Simulation summary

Task: estimate the PBE0@PBE result for MoSSe [P-3m1, no. 164].
Answer: calculated smallest direct gap 2.199 eV

Q: What does DFT (PBE) give for a two-dimensional crystal of WMoS₄ [Pmmn, no. 59] (2L)?
A: The calculated smallest direct gap is 1.708 eV.
Experimentally, bulk Mo0.5W0.5S2 (alloy, 2H, P63/mmc) has a smallest direct gap of 1.94 eV (80 K, reflectance spectroscopy).

Task: estimate the HSE06@PBE result for the (001) surface of diamond cubic Si [Fd-3m] (9.5 Å film, hydrogen-capped).
Answer: calculated smallest direct gap 1.959 eV
Experiment gives bulk Si (Fd-3m) a smallest direct gap of 3.5 eV (298 K, at zone centre).

Task: estimate the HSE06@PBE result for the (110) Cd₃SeS₂ surface [Cmc2₁, no. 36] (film thickness 18.8 Å).
Answer: calculated smallest direct gap 2.139 eV

Q: What does HSE06@PBE give for the (100) facet of HfO₂ (hafnia) [P4₂/nmc, no. 137] (film thickness 5.3 Å)?
A: The calculated smallest direct gap is 4.207 eV.
As measured, bulk HfO2 (monoclinic, P21/c) has a smallest direct gap of 5.61 eV (powder, 300 K, diffuse reflectance).

Q: What does HSE06@PBE give for SrZn2N2 [P-3m1]?
A: The calculated smallest direct gap is 1.684 eV.
In the lab, SrZn2N2 (P-3m1) shows a band gap of 1.6 eV (powder).

Task: estimate the DFT (PBEsol) result for the (010) HfSnO₄ surface [Cmmm, no. 65] (film thickness 10.4 Å).
Answer: calculated smallest direct gap 1.073 eV

Q: What does DFT (LDA) give for MoCr2Si6 [C222]?
A: The calculated smallest direct gap is 0.370 eV.